Computed values

r2SCAN+rVV10 predicts that C2H8ClNOGe [No. 2] has a volume of 11 Å³/atom.
optB86b-vdW predicts that HfNbN [No. 129] has a volume of 14 Å³/atom.
r2SCAN+D3(BJ) gives C18H10Cl2O2S2 [No. 2] (-0.75% axial strain in the [100] direction) a volume of 11 Å³/atom. In experiments on unstrained C18H10Cl2O2S2 (P-1), the volume is 11.20 Å³/atom (130 K, diffraction).
SCAN+rVV10 gives TiGe [No. 65] a volume of 16 Å³/atom.